First-principles data

With r²SCAN+rVV10, we obtain for orthorhombic AlZnMg6 (space group Amm2) a volume of 20.2 Å³ per atom.
Calculations on rhombohedral Ga3B2NSb4 (space group R3m) with PET-MAD-S 1.6 (machine-learned potential) yield a volume of 20.6 Å³ per atom.
Calculations on hexagonal AgScO2 (space group P63/mmc) (under biaxial strain of +0.5% in the (0001) plane) with PET-OMAD-S (machine-learned potential) yield a volume of 13.6 Å³ per atom.
With PET-OMAD-S (machine-learned potential), we obtain for In2Ga2N3As (space group Pm) a volume of 15.7 Å³ per atom.
Calculations on HfRu2P2 (space group I4/mmm) with MACE-MPA-0 (machine-learned potential) yield a volume of 14.7 Å³ per atom.
With DFT (LDA), we obtain for tetragonal RuFeSc2 (space group P4/mmm) (remark: doubtful) a volume of 14.9 Å³ per atom.
Calculations on epsilon-InSe (space group P-6m2) (+1.5% uniaxial strain along [11-20]) with MACE-MPA-0+D3(BJ) (machine-learned potential) yield a volume of 30.4 Å³ per atom.
With vdW-DF-C09, we obtain for K2CdGeO4 (space group I-4) a volume of 16.3 Å³ per atom.
With SCAN, we obtain for cubic ZnAuLaCa (space group F-43m) a volume of 24.8 Å³ per atom.
With DFT-PBEsol, we obtain for CaPo (space group Fm-3m) a volume of 33.6 Å³ per atom.
Calculations on monoclinic Nb2LuYO8 (space group Cm) with r²SCAN+D3(BJ)-ATM yield a volume of 15.0 Å³ per atom.
With DFT (LDA), we obtain for orthorhombic RhAgW2 (space group Pmm2) a volume of 14.8 Å³ per atom.
As measured, unstrained IrNbGe (Pnma) has a volume of 15.52 Å³/atom (diffraction). Calculations on half-Heusler IrNbGe (uniaxially strained by -3% along [111]) with PET-OMat-S (machine-learned potential) yield a volume of 18.1 Å³ per atom.
Calculations on orthorhombic NiLa2Sb (space group Amm2) with DFT-PBEsol yield a volume of 26.3 Å³ per atom.
With DFT-PBEsol, we obtain for orthorhombic FeLiSeS (space group I212121) (remark: not the ground state; doubtful) a volume of 18.9 Å³ per atom.
Calculations on tetragonal AlInCu2Se4 (space group I-42m) with PET-OMat-S (machine-learned potential) yield a volume of 23.7 Å³ per atom.
With PET-OMat-S (machine-learned potential), we obtain for tetragonal ZnMg2O3 (space group P4/nmm) (uniaxially strained by -1.5% along [100]) a volume of 9.8 Å³ per atom.
Calculations on triclinic CdAg2GeS2TeSe (space group P1) with hybrid DFT (HSE06) yield a volume of 26.1 Å³ per atom.
Calculations on tetragonal SnZnNa2Te4 (space group I-4) with GAM yield a volume of 39.1 Å³ per atom.
In the lab, unstrained MoV2O8 (Cmm2) shows a volume of 13.18 Å³/atom (diffraction). Calculations on orthorhombic MoV2O8 (space group Cmm2) (uniaxially strained by +1% along [001]) with DFT (r2SCAN) yield a volume of 13.2 Å³ per atom.
Calculations on tetragonal GaZn2Ti (space group P4/mmm) with vdW-DF2 yield a volume of 16.4 Å³ per atom.
As measured, Pd2Si (P-62m) has a volume of 13.94 Å³/atom (diffraction). Calculations on Fe2P-type Pd2Si with BEEF-vdW yield a volume of 14.6 Å³ per atom.
Calculations on tetragonal Au3AsTe4 (space group I-42m) (under biaxial strain of +0.75% in the (001) plane) with PET-OMAD-S (machine-learned potential) yield a volume of 30.3 Å³ per atom.
With DFT (r2SCAN), we obtain for tetragonal NiCoLaAs2 (space group I-4m2) (remark: doubtful: it relaxed to a cell whose proportions differ from the given one's by over 8%) a volume of 17.7 Å³ per atom.
With PBEsol0+SOC, we obtain for trigonal CdCaO2 (space group P3121) a volume of 15.7 Å³ per atom.
Calculations on Pb3Sn3S2Se4 (space group P-3m1) with PET-OMAD-S (machine-learned potential) yield a volume of 26.4 Å³ per atom.
Calculations on tetragonal MgLiBN2 (space group I-4m2) with PET-OMAD-S (machine-learned potential) yield a volume of 12.7 Å³ per atom.
With DFT-PBEsol, we obtain for cubic InAuHf (space group F-43m) a volume of 21.7 Å³ per atom.
With DFT (r2SCAN), we obtain for Pt2AgCu5 (space group I4/mmm) a volume of 13.2 Å³ per atom.
With HISS, we obtain for tetragonal Co2NiGeSi2 (space group P4mm) a volume of 11.0 Å³ per atom.
With DFT (r2SCAN), we obtain for monoclinic In4N2PSb (space group Cm) a volume of 22.2 Å³ per atom.
Calculations on trigonal Al2Ga2P3Sb (space group P3m1) with GFN1-xTB (tight binding) yield a volume of 23.0 Å³ per atom.